Calculated properties

GGA-PBEsol gives rhombohedral Ba2BiO6Sc (R-3) (ε_biax = +2% in the (0001) plane, all other strains zero) (remark: without LO-TO splitting) a highest Γ-point phonon frequency of 651 1/cm. GGA-PBEsol gives hexagonal InS2Sc (P63/mmc) (remark: doubtful) an ε_∞ (isotropic average) of 11.66 and a n_avg (long-wavelength limit, mean over directions) of 3.415. In the lab, unstrained Al (Fm-3m) shows an electron–phonon coupling constant of 0.4 (approximate). GGA-PBEsol predicts that aluminum (shear strain of +3.38% between the [001] and [110] directions) has a λ of 0.413 and an electron mean free path at 300 K of 22.68 nm. LDA gives monoclinic CN3Ta2V2 (Pm) (remark: doubtful: it includes the strain energy of another functional's geometry) an E_form of -1.21 eV per atom. GGA-PBEsol predicts that orthorhombic HfNb5Pd2 (Immm) (ε_biax = +2% in the (100) plane, all other strains zero) has an average DOS within approximately ±0.2 eV of the Fermi level of 1.086 states/eV per atom, an energy relative to the unstrained structure of 15.78 meV/atom and a half-trace of the in-plane stress tensor (compression negative) of 7.003 GPa. PBEsol+DMFT predicts that LiLa2RuO6 (P21/c) (remark: not the ground state) has a theoretical band gap of 1.12 eV. r²SCAN gives Cd3Mg2STe4 (R3m) a harmonic mean of the directional hole effective masses of 0.338 m_e. r²SCAN predicts that tetragonal GeMnZn (I4/mmm) has a net magnetic moment μ of 0.79 μ_B/atom. LDA predicts that tetragonal GaIn2Zr (I4/mmm) (under an applied pressure of 1.5 GPa) has a minimum optical phonon frequency ω_min at the Γ point (imaginary modes negative) of 90.28 1/cm. r²SCAN predicts that cubic La2MgSr (Fm-3m) has an average DOS within approximately ±0.2 eV of the Fermi level of 0.935 states/eV per atom, a mean Fermi velocity ⟨v_F⟩ of 3.643 10⁵ m/s, an isotropically averaged Drude plasma energy of 3.028 eV and a mean ρ_0 × λ over crystal directions of 20.88 10⁻¹⁶ Ω m². BEEF-vdW gives monoclinic Ag5Ba2SSe5Y (Cm) a volume per atom of 26.6 Å³/atom. Experiment gives unstrained AlN (zinc blende, F-43m) a band gap of 5.34 eV (indirect). GW (G₀W₀@r2SCAN) gives AlN (F-43m) (+2.25% shear strain between [110] and [001]) a theoretical band gap of 4.92 eV. revTPSS gives cubic PtRhSi (F-43m) an average DOS within approximately ±0.2 eV of the Fermi level of 0.318 states/eV per atom and a mean Fermi velocity ⟨v_F⟩ of 9.158 10⁵ m/s. PET-OMat-S (machine-learned potential) gives MgCdSSe (P3m1) (at 2 GPa) a volume per atom of 25.4 Å³/atom. r²SCAN predicts that tetragonal antimony oxybromide (P4/nmm) has a theoretical band gap of 1.77 eV. PET-MAD-S 1.6 (machine-learned potential) predicts that tetragonal NbRuTi (I4mm) has a compression modulus of 166 GPa. GFN1-xTB (tight binding) gives orthorhombic C4Si3Ti (Pmm2) a compression modulus of 182 GPa. In the lab, FePt (P4/mmm) shows a formation enthalpy of -45.9 kJ/mol (give or take 0.02). GGA-PBEsol gives orthorhombic iron platinum (Amm2) an E_form of -0.11 eV per atom. HSE predicts that HfWCu (P4/nmm) (remark: without LO-TO splitting) has a highest Γ-point phonon frequency of 221 1/cm. r²SCAN gives cubic GaHfLiPd (F-43m) a volume per atom of 15.3 Å³/atom. MACE-MPA-0 (machine-learned potential) predicts that rhombohedral CsCu4P3 (R-3m) has an elastic stiffness coefficient c44 of 21.19 GPa, a Poisson's ratio from the Hill-averaged bulk and shear moduli of 0.299, a longitudinal acoustic velocity (polycrystalline average) of 4.140 km/s, an aggregate shear-wave velocity V_S of 2.217 km/s and a Debye temperature (elastic) of 275.3 K. GGA-PBEsol gives trigonal HgMg5Se4Te2 (P3m1) a minimum optical phonon frequency ω_min at the Γ point (imaginary modes negative) of 18.98 1/cm. r²SCAN gives cubic AgF6KRbRh (F-43m) (remark: doubtful: the cell and its end members may not have kept one structure) a Rb2AgRhF6–K2AgRhF6 mixing energy (Fm-3m endmembers as reference) of 0.581 meV/atom. When AlAu2Hf (Fm-3m) is measured, a = 6.55 Å (Cu2AlMn type, from two-phase alloy of this nominal composition, X-ray powder diffraction). r²SCAN predicts that cubic AlAu2Hf (Fm-3m) has a density of 14.02 g/cm^3, an average nearest-neighbor distance of 2.846 Å, a unit-cell parameter a of 6.573 Å and a Hf-site bond length averaged over the 8 nearest neighbours of 2.846 Å.